DFT results

Task: estimate the PBE+D3(BJ) result for HfSeTe [P3m1] (+3% uniaxial strain along [1-100]).
Answer: volume 27.0 Å³/atom

Task: estimate the DFT-PBEsol result for copper thiophosphate (Cu$_3$PS$_4$) [No. 31].
Answer: volume 16.7 Å³/atom
As measured, it has a volume of 17.52 Å³/atom (diffraction).

Q: What does rev-vdW-DF2 give for Ga$_2$Ge$_2$Te$_5$ [No. 164]?
A: The volume is 27.2 Å³/atom.

Q: What does PET-OMat-S (machine-learned potential) give for SnGe [No. 186] (under uniaxial strain of -1.6% in the [11$\bar{2}$0] direction)?
A: The volume is 29.8 Å³/atom.